First-principles data

| Formula | Symmetry | Theory | K_0 [GPa] | measured |
|---|---|---|---|---|
| MgO | - | PBE0 | 167 | bulk modulus = 160 GPa (NaCl-type cubic, powder, 300 K, synchrotron XRD in diamond-anvil cell) |
| cubic perovskite MnTlCl3 | Pm-3m | LDA | 48 | - |
| hexagonal La2O3 | - | HSE06, Reuss's bound, as under hydrostatic pressure | 117 | bulk modulus = 113 GPa (A-type hexagonal) |
| strontianite (SrCO3) | Pnma | LDA | 73 | bulk modulus = 62 GPa (powder, high-pressure X-ray diffraction) |
| AgYbGe | P-62m | LDA | 90 | - |
| naquite (FeSi) | - | r2SCAN+D3 | 254 | bulk modulus = 176 GPa (B20, single crystal, single-crystal X-ray diffraction) |
| tetragonal Mo2N | - | r²SCAN | 320 | Mo2N (phase not stated): bulk modulus = 301 GPa |
| pyrite-type PtAs2 | - | rev-vdW-DF2 | 141 | bulk modulus = 224 GPa (cubic pyrite, powder, synchrotron X-ray diffraction in diamond anvil cell) |
| antifluorite Be2B | - | PBEsol, Reuss's bound at 300 K, on the crystal relaxed again in that | 140 | bulk modulus = 124 GPa (298 K, adiabatic) |
| LaPdBi | F-43m | revTPSS | 78 | - |
| alpha-WB | - | vdW-DF2 | 306 | bulk modulus = 381 GPa (powder, radial X-ray diffraction in a diamond anvil cell to 36 GPa) |
| cubic SrCl2 | - | PET-OMAD, Reuss's bound at 300 K, on a structure that the potential relaxed and DFT didn't | 34 | bulk modulus = 34.3 GPa |
| pyrope (Al2Mg3Si3O12) | - | AM05 | 161 | bulk modulus = 175 GPa (garnet, 298 K) |
| ZnBaF4 | Cmc2_1 | BLYP | 54 | - |
| FeCr2O4 | Fd-3m | GGA-PBE | 178 | bulk modulus = 203.7 GPa (298 K, adiabatic) |
| Ca2MgSi2O7 | P-421m | vdW-DF3-opt2 | 94 | bulk modulus = 99 GPa (powder, synchrotron X-ray diffraction below about 1.7 GPa) |
| CeS | Fm-3m | rev-vdW-DF2 | 84 | bulk modulus = 82 GPa (powder, isothermal, static compression) |
| ThO2 | Fm-3m | HSE06+D3 | 213 | bulk modulus = 193 GPa (fluorite) |
| OsNaO3 | Pnma | rev-vdW-DF2 | 159 | bulk modulus = 152 GPa (orthorhombic perovskite, synchrotron XRD compression to 41 GPa) |
| Na2Mg(CO3)2 | R-3 | r2SCAN0 | 79 | bulk modulus = 71.1 GPa (single crystal, synchrotron single-crystal XRD in a diamond-anvil cell to 13.7 GPa) |
| 1T-TiSe2 | - | MS2 | 22 | - |
| AlB2-type VB2 | - | r2SCAN+D3 | 305 | bulk modulus = 322 GPa |
| γ-Ni2SiO4 | - | vdW-DF-cx | 217 | bulk modulus = 223 GPa (spinel) |
| hauerite (MnS2) | - | optB86b-vdW | 148 | bulk modulus = 76 GPa (hauerite, powder, isothermal, static compression) |